Simulation summary

compound  space group  system  functional  result  measured
Cu6Sn5  C2/c  -  r2SCAN meta-GGA  shear modulus 42 GPa; Young's modulus 110 GPa  shear modulus 35.9 GPa (ultrasonic pulse-echo), Young's modulus 112.3 GPa (η, monoclinic)
SnRh₄Sb  Pmc2₁, orthorhombic  -  RPBE  adsorption energy of H by RPBE -0.56 eV; adsorption energy of OH by RPBE 0.40 eV; adsorption energy of H less that of OH by RPBE -0.95 eV  -
Ti₇ZrBa₈O₂₄  I4mm, tetragonal  -  HSE06 hybrid DFT  net magnetic moment 0.00 μB/atom  -
PaIn₁₂Sb₃O₂₈  C2/m, monoclinic  -  HSE06 hybrid DFT  volume 12.4 Å³/atom  -
Pd₃Co₂  R-3m, rhombohedral  -  r2SCAN meta-GGA  bulk modulus 175 GPa  -
V3GaC2  P63/mmc  interstitial F  r2SCAN meta-GGA  binding energy of one added F atom 1.19 eV; volume that one added F atom takes up 8.4 Å³; change of the cell's net moment with one F atom added 0.00 μB  -
Cr3C2  Pnma  no spin  r2SCAN meta-GGA  volume 8.6 Å³/atom  Cr3C2 (Pnma): volume 8.98 Å³/atom (diffraction)
Sn₂Pt₃  Cmcm, orthorhombic  -  r2SCAN meta-GGA  shear modulus 41 GPa; Young's modulus 113 GPa  -
RuNi₂Sc₈  C2/m, monoclinic  -  r2SCAN meta-GGA  energy of the cheapest swap of two unlike atoms 0.44 eV  -
Zn2TiO4  P4322  -  r²SCANh  computed band gap 3.79 eV  Zn2TiO4 (cubic inverse spinel, Fd-3m): optical gap 3.44 eV (direct Tauc plot, phase assigned within multiphase powder, diffuse reflectance Tauc plot)
InAgGeS₄  I-4, tetragonal  -  HSE06 hybrid DFT  computed least direct gap 2.13 eV  -
GaInZnO₄  R3m, rhombohedral  neutral oxygen-site vacancy (V_O), O-rich limit  r2SCAN meta-GGA  formation energy 4.51 eV  -